{"compound": "orthorhombic Na2H(BH4)", "space_group": "Pmc21", "method": "PBEsol, at 300 K with vibrations", "PBEsol volume at 300 K including vibrational effects [Å3/atom]": 12.39}
{"compound": "Rb2Pt3Se4", "space_group": "Fmmm", "method": "PBEsol, at 300 K with vibrations", "PBEsol volume at 300 K including vibrational effects [Å3/atom]": 27.61}
{"compound": "trigonal KLiMg2H6", "space_group": "P-31m", "method": "PBEsol, at 300 K with vibrations", "PBEsol volume at 300 K including vibrational effects [Å3/atom]": 14.66}
{"compound": "LuPO4", "space_group": "I41/a", "method": "PBEsol, at 300 K with vibrations", "PBEsol volume at 300 K including vibrational effects [Å3/atom]": 10.44, "observed": "LuPO4 (I41/amd): volume = 11.40 Å³/atom (diffraction)"}